| Crystal | Symmetry | Case | Theory | Remark | Result | observed |
|---|---|---|---|---|---|---|
| (10-10)-oriented InCd3 surface | R-3m | 3.9 Å thick layer | DFT (PBEsol) | - | surface formation energy 0.70 J m⁻² | - |
| (10-10)-oriented TaGeC2 surface | P6_3mc | 11.3 Å thick layer | r2SCAN+rVV10 | - | electronic DOS in a window of about ±0.2 eV centered on the Fermi energy 0.254 states/eV per atom | - |
| NiPtSi | P-62m | - | DFT (PBEsol) | - | calculated bandgap energy 0.00 eV | band gap 0 eV (metallic, no gap) |
| W3Ge2Si4 | Fmm2 | - | DFT (PBE) | - | electronic DOS in a window of about ±0.2 eV centered on the Fermi energy 0.139 states/eV per atom | - |
| cadmium(II) selenide | - | film with its surfaces parallel to the (10-10) planes, t ≈ 15 Å, outermost Se atoms replaced with Te | RPBE | - | ionisation energy 4.97 eV | - |
| SnCu2Ag | Cmcm | - | MACE-MPA-0 (machine-learned potential) | - | lowest Γ-point phonon frequency excluding acoustic modes (imaginary reported as negative) 48.36 1/cm | - |
| (0 1 0)-oriented ordered Ta0.5Nb0.5As0.5P0.5 surface | Imm2 | 8.5 Å thick layer | PET-MAD-S 1.6 (machine-learned potential) | - | surface formation energy 2.63 J m⁻² | - |
| (0 1 0)-oriented Zr2CN surface | C2/m | 4.9 Å thick layer | DFT (PBE) | - | vacuum work function 3.18 eV | - |
| ordered Ge1.5Si3.5C | Cm | - | GFN1-xTB (tight binding) | - | volume 18.3 Å³/atom | - |
| Sn2GeSeTe2 | P3m1 | neutral point defect V_Sn (next to 6 Te), supercell size: 24 atoms, reference: pure elements | rSCAN | doubtful: it includes the strain energy of another functional's geometry | formation energy E_f 0.66 eV | - |
| ordered Si0.5Ge0.5 | Pmma | neutral point defect Si_Ge, Ge-rich limit, 32-atom supercell | PET-OMat-S (machine-learned potential) | - | formation energy E_f -0.05 eV | - |
| NbWSe4 | P-6m2 | neutral W-on-Se antisite (next to 3 Nb), 24-atom cell | optB88-vdW | - | electronic DOS in a window of about ±0.4 eV centered on the Fermi energy 0.222 states/eV per atom | - |
| Mo | Im-3m | (110) surface, 19.9 Å film | r2SCAN+D3(BJ)-ATM | - | surface formation energy 3.28 J m⁻² | Mo (Im-3m): mean surface energy 1.96 J/m² (at melting point) |
| (1 0 0)-oriented MoWNb surface | Fmm2 | 6.4 Å thick layer | DFT (PBE) | - | vacuum work function 3.90 eV | - |
| ZnCd2Cl6 | C2/m | 2D sheet, number of layers: 2 | HSE06@PBE | - | ionisation energy 8.88 eV | - |
| ordered Hg0.5Zn0.5S0.5Se0.5 | P3m1 | neutral point defect V_Hg (next to 3 S and 1 Se), 32 atoms/cell | DFT (PBEsol) | - | average outward relaxation of the first-neighbor shell around the defect -0.241 Å; maximum atomic displacement in the host lattice 0.272 Å | - |
| scandium(III) nitride | I4/mmm | neutral point defect V_Sc, N-rich chemical potentials, 32 atoms per supercell, biaxial ε∥ = -3% in (001) | PET-OMAD-S (machine-learned potential) | - | formation energy E_f 5.50 eV | - |
| (11-20)-oriented hexagonal molybdenum monophosphide surface | - | 9.6 Å thick layer | DFT-LDA | - | vacuum work function 4.78 eV | - |
| hexagonal graphite (carbon) | - | neutral point defect V_C (site 2 of 2), 36 atoms/cell | DFT (r2SCAN) | doubtful | net magnetic moment of the simulation cell (spin only) 2 μB | - |
| Y3In2Al3N8 | Cm | - | PET-OMAD-S (machine-learned potential) | - | volume 11.7 Å³/atom | - |
| Ga4Ru3 | C2/m | - | DFT (PBEsol) | - | formation enthalpy -0.04 eV atom⁻¹ | - |
| (1 1 1)-oriented L12 Fe3Al surface | Pm-3m | 6.2 Å thick layer | DFT (PBEsol) | - | total magnetic moment per atom 1.58 Bohr magnetons per atom | - |
| WMoSe2Te2 | P3m1 | neutral Cu interstitial, 24-atom cell | PBE+D3(BJ) | - | maximum atomic displacement in the host lattice 0.252 Å | - |
| ordered ZnSi0.25Ge0.75N2 | P1 | - | PET-MAD-S 1.6 (machine-learned potential) | - | speed of sound (shear waves, polycrystal) 3.886 km s⁻¹; θD^el 569.3 K | - |